compound & symmetry & case & functional & remark & result & expt. \\
\hline
copper magnesium gallium sulfide CuMg$_{2}$GaS$_{4}$ & I-4, no. 82 & - & r²SCAN & - & mass per unit volume 3.14 g/cc; decomposition energy (negative if stable) 33 meV atom⁻¹; cohesive energy 3.90 eV per atom & - \\
Zr4CuO2 & R-3m & - & r²SCAN & - & mass per unit volume 6.98 g/cc; decomposition energy (negative if stable) 201 meV atom⁻¹; cohesive energy 6.17 eV per atom; DOS(E$_{F}$) 0.38 per eV per atom & - \\
intermetallic Pt$_{3}$Au$_{2}$ & R-3m, no. 166 & - & r²SCAN & - & heat of formation 0.03 eV per atom & - \\
vanadium germanide V$_{5}$Ge$_{3}$ & P6$_{3}$/mcm, no. 193 & - & r²SCAN+rVV10 & - & elongation of the Wulff shape 1; particle flatness (Wulff model) 1.21; Wulff-averaged surface energy 2.194 J m-2; energy of formation of a 5 nm nanocrystal -0.161 eV per atom; sphericity of the Wulff shape 0.97 & - \\
terbium indium carbide Tb$_{3}$InC & Pm-3m, no. 221 & (111) face & r²SCAN & - & work function 3.37 eV & - \\
(211) intermetallic CoIr$_{8}$ surface & I4/mmm, no. 139 & - & r²SCAN & - & work function 4.99 eV & - \\
(01-18) Ti$_{4}$C$_{3}$N surface & R-3m, no. 166 & - & the study of adsorption in HSE06+D4 (starting from r²SCAN's structures) & - & ΔE$_{ads}$ of Cl (HSE06-D4) -0.93 eV & - \\
sodium oxide Na$_{2}$O$_{2}$ & P-62m, no. 189 & - & HSE06 & - & heat of formation -1.06 eV per atom & formation enthalpy = -504.6 kJ/mol (298 K) \\
sodium barium hafnium arsenide Na$_{15}$Ba$_{12}$HfAs$_{16}$ & P1, no. 1 & - & r²SCAN+rVV10 & - & mass per unit volume 4.53 g/cc; decomposition energy (negative if stable) 24 meV atom⁻¹; cohesive energy 3.25 eV per atom; DOS(E$_{F}$) 0.07 per eV per atom & - \\
TiNbSbO$_{6}$ & P2$_{1}$/c, no. 14 & - & HSE06 & - & calculated electronic band gap 3.42 eV & - \\
intermetallic NpRh$_{3}$ & Pm-3m, no. 221 & - & r²SCAN & - & calculated electronic band gap 0.00 eV & band gap = 0 eV (a metal, no gap) \\
erbium tungsten carbide ErWC$_{2}$ & Pnma, no. 62 & - & r²SCAN & 4f moments left out & net magnetic moment μ 0.00 μ_B/atom & - \\
V$_{2}$SnC MAX phase & - & - & r²SCAN & the magnetic order is undecided & largest atom-resolved magnetic moment 0.31 μB; saturation magnetization 0.00 T; magnitude of the spin polarisation P at the Fermi energy 0.00 %; energy of the lowest non-ferromagnetic order relative to the ferromagnetic state -1 meV per magnetic atom & - \\
wurtzite-stannite Cu2CdGeS4 & Pmn21 & - & DD-r²SCANH with spin-orbit coupling & - & calculated electronic band gap 1.68 eV & band gap = 2.04 eV (powder, external quantum efficiency edge) \\
Zr5Te4 & I4/m & - & r²SCAN+rVV10 & - & elongation of the Wulff shape 1.82; particle flatness (Wulff model) 1; fraction of the Wulff shape covered by the predominant {hkl} family 62 %; Wulff-averaged surface energy 0.86 J m-2; energy of formation of a 5 nm nanocrystal -0.791 eV per atom; sphericity of the Wulff shape 0.86 & - \\
Zn$_{2}$SiS$_{4}$ & I-4, no. 82 & - & DD-RSH-CAM with spin-orbit coupling & - & calculated energy by which the lowest direct gap exceeds the band gap with the DD-RSH-CAM functional 0.10 eV & - \\
(041) intermetallic LaMg$_{2}$Pd surface & Cmcm, no. 63 & - & r²SCAN & - & surface formation energy 0.98 J m-2 & - \\
erbium magnesium selenide Er$_{2}$MgSe$_{4}$ & Pnma, no. 62 & - & r²SCAN+rVV10 & - & mass per unit volume 5.93 g/cc; decomposition energy (negative if stable) 28 meV atom⁻¹ & - \\
intermetallic Pd$_{2}$AgBi & Fm-3m, no. 225 & - & r²SCAN & - & mass per unit volume 12.10 g/cc; decomposition energy (negative if stable) 17 meV atom⁻¹; cohesive energy 3.53 eV per atom; DOS(E$_{F}$) 0.34 per eV per atom & - \\
BeGeAsP & Cc, no. 9 & - & r²SCAN+rVV10 & - & heat of formation -0.29 eV per atom & - \\
intermetallic Sc$_{6}$Os$_{7}$Al$_{16}$ & Fm-3m, no. 225 & - & r²SCAN+rVV10 & - & B$_{0}$ 154 GPa & - \\
ordered Sc$_{0.25}$Ga$_{0.75}$N & Cm, no. 8 & - & a fit to the RPA's screening (on r²SCAN's bands) & - & range-separation parameter μ 1.40 Å⁻¹ & - \\
Y$_{5}$Ge$_{2}$Sb$_{2}$ & Cmce, no. 64 & - & r²SCAN & - & surface energy for the energetically favored orientation and termination 0.73 J m-2; work function Φ for the most stable facet and termination 4.11 eV & - \\
Zn$_{15}$PbGe$_{16}$As$_{8}$P$_{24}$ & P1, no. 1 & - & r²SCANh & - & calculated electronic band gap 1.06 eV & - \\